Simulation summary

Calculations on a (1 0 0) slab of Ti2Cu3Al (space group Cmmm) (6.2 Å film) with DFT (PBEsol) yield a surface energy per unit area of 1.88 J/m2. With r2SCAN+SOC, we obtain for Zr2TiSnTe8 (space group P2/m) an average DOS within approximately ±0.4 eV of the Fermi level of 0.361 states/eV per atom. With r2SCAN+D3(BJ), we obtain for a neutral V_{Hg} center in MgHgSeTe (space group Pmm2) (32-atom cell, from the pure elements) (remark: doubtful: it includes the strain energy of another functional's geometry) a formation energy E_f of 2.40 eV. Calculations on a neutral V_{Si} center in GeSiC2 (space group R3m) (28-atom cell) with GFN1-xTB (tight binding) (remark: doubtful) yield a computed widest gap in the density of states around EF of 0.328 eV. Calculations on CrMoF6 (space group R-3) with PBEsol+DMFT yield a largest persistent d-electron local moment in the paramagnet of 2.938 Bohr magnetons and a largest equal-time local magnetic moment of any d shell of 3.010 Bohr magnetons. With r2SCAN+rVV10, we obtain for a Lu_{Y} center (next to 2 Sb, 1 Sn and 3 Te) in Y8SnSb3Te4 (space group R-3m) (6.25% Lu) an average DOS within approximately ±0.4 eV of the Fermi level of 0.321 states/eV per atom. Calculations on a (0 0 1) slab of PtGeTe (space group P213) (15.6 Å film) with r2SCAN meta-GGA (remark: doubtful: the gap is so narrow that the bands may be crossed or inverted) yield a computed direct gap Eg,dir of 0.356 eV. Calculations on Mg substituting for Co in CoPO4 (space group Pnma) (1 in 8) with r2SCAN meta-GGA (remark: not the ground state) yield a total spin magnetic moment of the cell of 29 Bohr magnetons and a maximum local spin moment of 3.089 Bohr magnetons. Calculations on Ba2La2CoTe2O12 (space group R-3) with r2SCAN meta-GGA yield a modulus of rigidity (Hill average) of 51.50 GPa, a VRH Young's modulus of 133.4 GPa, an elastic modulus C11 of 200.3 GPa, an elastic modulus C12 of 94.03 GPa, an elastic modulus C13 of 61.52 GPa and an elastic modulus C33 of 156.6 GPa. With vdW-DF2, we obtain for LaPdNiSb2 (space group P4/nmm) an average DOS within approximately ±0.4 eV of the Fermi level of 0.461 states/eV per atom. With r2SCAN meta-GGA, we obtain for the (11-20) surface of Na4AgI5 (space group R-3m) (6.7 Å film) a surface energy per unit area of 0.24 J/m2. With MACE-MPA-0 (machine-learned potential), we obtain for Cu4PtAg4 (space group I4/mmm) a volume of 15.2 Å3/atom. Calculations on a (1 0 0) slab of V8Mo (space group I4/mmm) (4.5 Å film) with HSE06 hybrid DFT (remark: doubtful: it includes the strain energy of another functional's geometry) yield a surface energy per unit area of 2.75 J/m2. With r2SCAN meta-GGA, we obtain for a neutral Sc_{Au} center in ScCo4Au (space group F-43m) (24-atom cell) a mean outward relaxation of the nearest neighbours around the defect of 0.018 angstrom and a maximum atomic displacement in the host lattice of 0.106 angstrom. With r2SCAN meta-GGA, we obtain for a neutral V_{Se} center (site 1 of 2) in La5PSe4 (space group I4/mmm) (30-atom cell, from the pure elements) a formation energy E_f of 5.12 eV. With DFT (PBEsol), we obtain for a (11-20) slab of Al2B2P3Sb (space group R3m) (3.7 Å film) an IP of 4.98 eV. With HSE06 hybrid DFT, we obtain for a 2D form of LiCrBr4 (space group P2/m) (2 layers) an electron effective mass m* of 0.97 m₀. Calculations on a (1 0 0) slab of MgZnSe2 (space group Pmn21) (10.2 Å film) with HSEsol yield a computed bandgap energy of 3.16 eV. Calculations on Pt3CuNiAl3 (space group I4mm) with PET-OMat-S (machine-learned potential) yield a volume of 14.3 Å3/atom. With MS0, we obtain for a Br_{S} center in Ag2HgSnS2Se2 (space group C2) (1 in 8) (remark: doubtful: it includes the strain energy of another functional's geometry) a substitutional energy of 0.17 eV. Calculations on a P_{O} center in LaGaOS2 (space group Pbcm) (1 in 8) with HSE06 hybrid DFT yield a computed widest gap in the density of states around EF of 1.786 eV, a computed gap between the highest occupied and lowest unoccupied levels of 1.060 eV, a total spin magnetic moment of the cell of 1 Bohr magnetons and a maximum local spin moment of 0.344 Bohr magnetons. When undoped LaGaOS2 (Pbcm) is measured, the band gap is 3.0 eV (diffuse reflectance). Calculations on Ni8Sb (space group I4/mmm) with DFT (PBEsol) yield a volume of 11.2 Å3/atom. Calculations on a neutral V_{Si} center (site 5 of 5) in gamma-Ni31Si12 (43-atom cell) with MVS yield an average DOS within approximately ±0.4 eV of the Fermi level of 0.728 states/eV per atom. With HSE06 hybrid DFT, we obtain for a (11-20) slab of Fe2Co (space group P-6m2) (6.1 Å film) a net magnetic moment μ of 2.56 Bohr magnetons per atom. Calculations on the (001) surface of LiUN2 (space group I41/amd) (11.0 Å film) with r2SCAN meta-GGA yield an electron affinity (EA) of 1.85 eV. Calculations on a (1 0 0) slab of Zr2Co2Sn (space group Cmmm) (7.7 Å film) with MACE-MPA-0 (machine-learned potential) yield a surface energy per unit area of 1.77 J/m2. With r2SCAN+D3(BJ)-ATM, we obtain for Mg2LaAu4Zn (space group R-3m) an average DOS within approximately ±0.2 eV of the Fermi level of 0.458 states/eV per atom. With PET-MAD-S 1.6 (machine-learned potential), we obtain for LiBaAlF6 (space group P312) a wavenumber of the lowest-lying optical phonon at the Brillouin zone centre (negative if imaginary) of 56.78 cm⁻¹. With OFR2, we obtain for In4AsSb3 (space group I-42m) a volume of 32.8 Å3/atom. With DFT (PBEsol), we obtain for a (1 1 0) slab of RhCo2Ni2Al5 (space group P4/mmm) (4.0 Å film) a computed bandgap energy of 0.00 eV. Calculations on a (0 1 0) slab of V4W5 (space group C2/m) (6.5 Å film) with HSE06 hybrid DFT yield an average DOS within approximately ±0.2 eV of the Fermi level of 0.822 states/eV per atom. Calculations on TaMoRh3Co3 (space group P-6m2) with DFT (PBEsol) yield an average DOS within approximately ±0.4 eV of the Fermi level of 0.860 states/eV per atom, a DOS spin polarization near EF of -1.05 % and a maximum local spin moment of 0.273 Bohr magnetons.